## cubic perovskite CsPbF$_3$, -0.75% biaxial strain in the (001) plane
PBE+D3 results
remark: doubtful; without LO-TO splitting
highest zone-center phonon: 197 cm-1

## PtS$_2$ (#164), +1.6% uniaxial strain along [1-100]
DFT (LDA) results
volume: 16.5 Å³/atom
experimental value: unstrained PtS2 (P-3m1): volume 18.26 Å³/atom (diffraction)

## InAlTe2 (R-3m), -2.4% uniaxial strain along [11-20]
DFT (PBEsol) results
density of states within about 0.2 eV of the Fermi level: 0.230 states/eV per atom
mean Fermi velocity: 6.990 10⁵ m/s
energy relative to the unstrained cell: 2.178 meV/atom
uniaxial stress, positive in tension: -1.098 GPa

## SiO$_2$ (#33), +1.6% uniaxial strain along [001]
DFT (PBEsol) results
lowest optical phonon at the zone centre (negative if imaginary): 85.55 cm⁻¹

## Hf2ZrC2N (I4mm)
DFT (PBE) results
density of states within about 0.2 eV of the Fermi level: 0.206 states/eV per atom
Drude plasma energy (mean over directions): 5.408 eV
Drude plasma energy (in the basal plane): 5.468 eV
Drude plasma energy (along c): 5.287 eV
resistivity times mean free path, ρλ (mean over directions): 14.02 10⁻¹⁶ Ω m²
resistivity times mean free path, ρλ (in the basal plane): 13.73 10⁻¹⁶ Ω m²

## MnNbO$_2$S$_2$ (#6), at 8 GPa
DFT (PBEsol) results
magnetic moment: 0.47 μB/atom

## Sb$_4$SeS (#156)
rev-vdW-DF2 results
density: 6.013 g/cm³
mean distance to the nearest neighbour: 2.875 Å
lattice constant a: 4.112 Å
lattice constant c: 22.55 Å
mean distance from the Sb site to its first shell of neighbours: 3.011 Å

## orthorhombic Mo$_2$C, -0.5% biaxial strain in the (001) plane
DFT (LDA) results
longest distance from C to its first shell of neighbours: 2.095 Å
strain normal to the (001) plane: 0.409 %

## Y$_2$Al$_3$BN$_6$ (#8), at 4.5 GPa
DFT (PBE) results
remark: doubtful
hole mass (harmonic mean over directions): 2.744 m_e

## Zn$_6$S$_5$Se (#156)
DFT (LDA) results
volume: 19.2 Å³/atom

## MgZnO$_2$ (#166), -1% uniaxial strain along [0001]
GW (G0W0@PBEsol) results
calculated smallest direct gap: 5.043 eV
experimental value: MgZnO2 (alloy, P63mc): band gap 4.5 eV (film)

## Sc3CoB2C2 (Imm2), +1% biaxial strain in the (010) plane, other dimensions held
DFT (LDA) results
density of states within about 0.2 eV of the Fermi level: 0.659 states/eV per atom

## CaNiPI (R3m)
DFT (PBE) results
magnetic moment: 0.09 μB/atom

## Sc$_4$GaN$_5$ (#166), on the lattice of Sc4InN5
DFT (r2SCAN) results
hole mass (harmonic mean over directions): 0.668 m_e

## rhombohedral graphite (C), +2% biaxial strain in the (0001) plane, other dimensions held
DFT (LDA) results
remark: without LO-TO splitting
highest zone-center phonon: 1481 cm-1
experimental value: unstrained C (diamond, Fd-3m): highest zone-centre phonon 1332 cm⁻¹ (single crystal, Raman)

## LuNi5 (P6/mmm), +1.2% biaxial strain in the (11-20) plane
DFT (PBEsol) results
density of states within about 0.2 eV of the Fermi level: 1.049 states/eV per atom
spin polarisation near the Fermi level: -22.55 %
largest spin moment on one atom: 0.332 μB
energy relative to the unstrained cell: 3.499 meV/atom
mean in-plane stress, positive in tension: 3.689 GPa